w-BN (space group P63mc) by DFT (PBE) => average electronic part of the relative permittivity 4.608, zero-frequency electronic refractive index (directional average) 2.147, birefringence (ne − no) 0.037; vs measured: BN (F-43m): electronic permittivity = 4.5; BN (cubic, F-43m): refractive index = 2.12; BN (hexagonal layered (hBN), P63/mmc): size of the birefringence = 0.9 (single crystal, at 250 nm, optically negative, imaging spectroscopic ellipsometry)
PbFCl-type zirconium oxide sulfide, biaxial ε∥ = +1%, (001) plane by DFT (PBE) (remark: doubtful) => average electronic part of the relative permittivity 10.27, zero-frequency electronic refractive index (directional average) 3.205
thenardite (Na2SO4) (space group Fddd) by DFT (PBE) => average electronic part of the relative permittivity 2.258, zero-frequency electronic refractive index (directional average) 1.503; vs measured: refractive index = 1.477 (at 589 nm, 293 K)
zinc-blende magnesium sulphide by DFT (PBEsol) => average electronic part of the relative permittivity 4.149, zero-frequency electronic refractive index (directional average) 2.037, birefringence (ne − no) 0.000; vs measured: MgS (B1, Fm-3m): refractive index = 2.271 (at 589 nm); MgS (rock-salt, Fm-3m): electronic permittivity = 5.11
LaCuOS (space group P4/nmm), +2% biaxial strain in the (001) plane by DFT-LDA => average electronic part of the relative permittivity 7.720, zero-frequency electronic refractive index (directional average) 2.778
B1 lithium chloride, +2.4% (110) biaxial strain, out-of-plane dimension fixed by PBE+D2 => average electronic part of the relative permittivity 2.954, zero-frequency electronic refractive index (directional average) 1.719; vs measured: unstrained LiCl (Fm-3m): electronic permittivity = 2.75 (optical); unstrained LiCl (rocksalt, Fm-3m): refractive index = 1.66 (single crystal)
In2ClBr (space group #166) by DFT (PBEsol) (remark: doubtful) => average electronic part of the relative permittivity 6.936, zero-frequency electronic refractive index (directional average) 2.634
Cd3F2Br2Cl2 (space group Fmmm), +2% uniaxial strain along [010], other dimensions held by DFT (PBEsol) => average electronic part of the relative permittivity 3.128
B4As3Sb (space group Cm), -3% biaxial strain in the (001) plane by DFT (PBEsol) (remark: doubtful) => average electronic part of the relative permittivity 10.26, zero-frequency electronic refractive index (directional average) 3.203
wurtzite aluminium antimonide (space group #186) by DFT (PBEsol) (remark: doubtful) => average electronic part of the relative permittivity 11.73; vs measured: AlSb (zincblende, F-43m): electronic permittivity = 10.24 (from refractive index)
TiHfSr3O7 (space group #107) by DFT-LDA => average electronic part of the relative permittivity 4.828, zero-frequency electronic refractive index (directional average) 2.197, birefringence (ne − no) -0.029
Zn3MgO4 (space group #25) by DFT (PBE) (remark: doubtful) => average electronic part of the relative permittivity 4.430, zero-frequency electronic refractive index (directional average) 2.105
beta-gallium(III) nitride by DFT (PBE) => average electronic part of the relative permittivity 6.134; vs measured: electronic permittivity = 5.35 (zinc blende, single crystal, 300 K)
BaTiO3 (space group Amm2), +0.5% biaxial strain in the (001) plane by DFT-LDA => average electronic part of the relative permittivity 5.613, zero-frequency electronic refractive index (directional average) 2.369; vs measured: unstrained BaTiO3 (P4mm): electronic permittivity = 5.8 (from n squared); unstrained BaTiO3 (orthorhombic, Amm2): refractive index = 2.395 (at 589 nm, least principal value)
GaAlP2 (space group P3m1) by PBEsol+D3(BJ) => average electronic part of the relative permittivity 9.454
B1 strontia by DFT (PBE) => average electronic part of the relative permittivity 3.804, zero-frequency electronic refractive index (directional average) 1.950, birefringence (ne − no) 0.000; vs measured: electronic permittivity = 3.3 (rock salt), refractive index = 1.87 (at 589.3 nm, 293 K)
CdMgTe2 (space group #156) by DFT (PBE) (remark: doubtful) => average electronic part of the relative permittivity 6.826, zero-frequency electronic refractive index (directional average) 2.613
ZnCdS2 (space group #156), biaxial ε∥ = +1.5%, (0001) plane by DFT (PBE) (remark: doubtful) => average electronic part of the relative permittivity 6.099, zero-frequency electronic refractive index (directional average) 2.470
Al2PAs (space group P3m1), +3% uniaxial strain along [0001], other dimensions held by r²SCAN+D3(BJ) => average electronic part of the relative permittivity 7.795
zinc-blende aluminium arsenide (space group #216) by PBE+D3(BJ) => average electronic part of the relative permittivity 9.379, zero-frequency electronic refractive index (directional average) 3.062, birefringence (ne − no) 0.000; vs measured: electronic permittivity = 8.16, refractive index = 3.2 (sphalerite, at 540 nm)
Sn3SiC4 (space group #215), biaxial ε∥ = +1.6%, (001) plane by DFT (PBEsol) => average electronic part of the relative permittivity 9.129, zero-frequency electronic refractive index (directional average) 3.021
trilithium bismuthide (space group #194) by DFT (PBE) (remark: doubtful) => average electronic part of the relative permittivity 10.22, zero-frequency electronic refractive index (directional average) 3.198
rock-salt CsCl (space group Fm-3m) by PBE+D3(BJ) => average electronic part of the relative permittivity 2.424, zero-frequency electronic refractive index (directional average) 1.557, birefringence (ne − no) 0.000; vs measured: refractive index = 1.534 (at 589 nm, 6-coordinate polymorph); CsCl (Pm-3m): electronic permittivity = 2.6 (square of refractive index)
potassium bromide (space group #216) by DFT (PBEsol) => average electronic part of the relative permittivity 2.089, zero-frequency electronic refractive index (directional average) 1.445, birefringence (ne − no) 0.000; vs measured: KBr (Fm-3m): refractive index = 1.56 (at 587.6 nm, 295 K); KBr (NaCl type, Fm-3m): electronic permittivity = 2.3 (infrared reflectivity oscillator fit)
YAgCs2Cl6 (space group #225) by DFT (PBEsol) => average electronic part of the relative permittivity 3.314, zero-frequency electronic refractive index (directional average) 1.820, birefringence (ne − no) 0.000
WAu2S4 (space group #111), +1.5% [110] uniaxial strain by PBE+D3(BJ) (remark: doubtful) => average electronic part of the relative permittivity 7.209, zero-frequency electronic refractive index (directional average) 2.685
Mg3CTe (space group #221), +2.4% (001) biaxial strain, out-of-plane dimension fixed by DFT (PBEsol) (remark: doubtful) => average electronic part of the relative permittivity 12.46
rock-salt CaSe (space group Fm-3m) by DFT-LDA => average electronic part of the relative permittivity 6.037, zero-frequency electronic refractive index (directional average) 2.457, birefringence (ne − no) 0.000; vs measured: electronic permittivity = 5.1 (rock-salt), refractive index = 2.274 (B1, at 589 nm)
PdK2C2 (space group #164), biaxial ε∥ = -1.5%, (10-10) plane by DFT (PBEsol) (remark: doubtful) => average electronic part of the relative permittivity 6.083, zero-frequency electronic refractive index (directional average) 2.466
caesium auride (space group #221), -1.5% [111] uniaxial strain by DFT-LDA (remark: doubtful) => average electronic part of the relative permittivity 7.262, zero-frequency electronic refractive index (directional average) 2.695
beta-trisilicon tetranitride (space group #176), biaxial ε∥ = +1.5%, (0001) plane by DFT (PBEsol) => average electronic part of the relative permittivity 4.370; vs measured: unstrained Si3N4 (P63/m): electronic permittivity = 4
4H-SiC (space group P63mc), +0.8% uniaxial strain along [1-100] by DFT (r2SCAN) => average electronic part of the relative permittivity 6.635; vs measured: unstrained SiC (4H, P63mc): electronic permittivity = 6.78 (along c)